{"formula": "TiGePTe2", "case": "2D form", "xc": "DFT-r2SCAN", "theoretical energy band gap [eV]": 0.00}
{"formula": "tin germanide SnGe", "sg": "P63/mmc, no. 194", "case": "at 6 GPa", "xc": "DFT-r2SCAN", "remark": "doubtful: it includes the strain energy of another functional's geometry", "enthalpy referenced to the sphalerite-type structure [meV atom⁻¹]": 102.7}
{"formula": "PbGeBr4", "sg": "C2/m, no. 12", "xc": "DFT-PBE", "crystal density [g cm⁻³]": 5.300, "average nearest-neighbour interatomic distance [Å]": 3.033, "unit-cell parameter a [Å]": 8.854, "lattice constant b [Å]": 5.174, "lattice parameter c [Å]": 8.736, "β angle of the conventional unit cell [deg]": 110.2}
{"formula": "TaTi3Si3Ge", "sg": "Pmm2", "case": "+2.4% biaxial strain in the (001) plane", "xc": "DFT-r2SCAN", "theoretical energy band gap [eV]": 0.00}
{"formula": "magnesium zinc oxide MgZnO2", "sg": "Pmmn, no. 59", "case": "ε = +3.6% along [001], all other strain components zero", "xc": "DFT-r2SCAN", "theoretical smallest direct gap [eV]": 2.681, "lab value": "MgZnO2 (alloy, P63mc): band gap 4.5 eV (film)"}
{"formula": "RuNiAg", "sg": "Fmm2", "xc": "DFT-PBE", "electronic DOS in a window of about ±0.2 eV centered on the Fermi energy [states/eV per atom]": 1.454, "average Fermi velocity [10⁵ m/s]": 2.605, "spin polarization near the Fermi level [%]": -20.93, "highest spin magnetic moment among all atomic sites [Bohr magnetons]": 0.700}
{"formula": "W4Se3Te5", "sg": "P3m1", "case": "+0.8% biaxial strain in the (0001) plane", "xc": "DFT-PBE", "theoretical smallest direct gap [eV]": 0.786}
{"formula": "In3GaAlN5", "sg": "R3m", "xc": "PBE0", "theoretical energy band gap [eV]": 1.91}